DFT results

According to r²SCAN+U, Ba2FeTaO6 (space group P4/mmm) has a net magnetization of 0.00 μ_B/atom. At the GGA-PBEsol level, the (211) face of Heusler Pd2HfSn (space group Fm-3m) shows a work function Φ of 4.22 eV. At the r²SCAN level, Al6 As7 In1 Te2 Zn2 (space group Cmc21) shows a net magnetization of 0.00 μ_B/atom. At the r²SCAN+U level, LaVO3 (space group Pnma) shows a V/N of 12.2 Å3/atom. In the lab, it shows a volume of 12.08 Å³/atom (diffraction). At the r²SCAN level, the (001) face of Au1 K1 Na2 O2 (space group Ibam) shows a surface formation energy of 0.46 J m⁻². According to r²SCAN, B8 Hg2 Sc5 (space group P-3m1) has a V/N of 12.4 Å3/atom. According to r²SCAN, the (102) face of As2 Ba1 Ge1 (space group I-42d) has a surface formation energy of 0.54 J m⁻². According to r²SCAN, the (101) face of Ag16 Ge8 Mg7 Pb1 Se32 (space group P-4) has a surface formation energy of 0.39 J m⁻². At the r²SCAN level, Al1 Mo1 Si1 (space group Fdd2) shows a modulus of elasticity in shear of 116 GPa and an elastic modulus of 288 GPa. According to r²SCAN, the (0001) face of Al1 Be3 N3 (space group P-31m) has a surface formation energy of 0.94 J m⁻². According to r²SCAN, the (01-11) face of Au4 Os1 Pd11 Sn16 (space group P-3m1) has a surface formation energy of 1.00 J m⁻². According to r²SCAN, Hf3 N5 Sr2 (space group R-3m) has a γ (most stable face and termination) of 1.03 J m⁻² and a work function Φ for the most stable facet and termination of 1.57 eV.